Computed values

GGA-PBE run on NaSbO₂ (space group No. 82) finished: volume = 23.0 Å³ per atom
r²SCAN run on VMoCo2 (space group Fm-3m) finished: volume = 12.8 Å³ per atom
HSEsol run on chalcopyrite AgAlSe₂ finished: volume = 24.0 Å³ per atom; vs experiment: volume = 23.83 Å³/atom (diffraction)
r2SCAN+U run on FeRuBr3Cl3 (space group P3) finished: volume = 26.9 Å³ per atom
PBE0 run on Mg2B2O5 (space group P21/c) finished: volume = 9.5 Å³ per atom; vs experiment: volume = 9.51 Å³/atom (293 K, diffraction)
r2SCAN+U+rVV10 run on vanadium molybdenum bromide VMoBr₆ (space group No. 84) finished: volume = 30.3 Å³ per atom
r²SCAN run on Ba₄In₂O₅Cl₄ (space group No. 123) finished: volume = 21.0 Å³ per atom
r2SCAN+rVV10 run on lithium cadmium aluminum fluoride LiCdAlF₆ (space group No. 149) finished: volume = 12.4 Å³ per atom
r²SCAN run on intermetallic LiRh (space group No. 187) finished: volume = 13.1 Å³ per atom
r²SCAN run on iron zinc carbide Fe₈ZnC (space group No. 12) finished: volume = 11.3 Å³ per atom
r²SCAN run on SrPdGe₂As (space group No. 107) finished: volume = 20.9 Å³ per atom
r²SCAN run on rubidium manganese iron sulfide RbMnFeS₃ (space group No. 20) finished: volume = 23.2 Å³ per atom
r²SCAN run on LaSb2 (space group C2/m) finished: volume = 30.4 Å³ per atom
r2SCAN+U run on LiCr₃TeO₈ (space group No. 160) finished: volume = 11.4 Å³ per atom
r2SCAN+rVV10 run on lithium yttrium iodide Li₃YI₆ (space group No. 5) finished: volume = 32.9 Å³ per atom
r2SCAN+U+rVV10 run on Mn(OH)Cl (space group No. 62) finished: volume = 14.1 Å³ per atom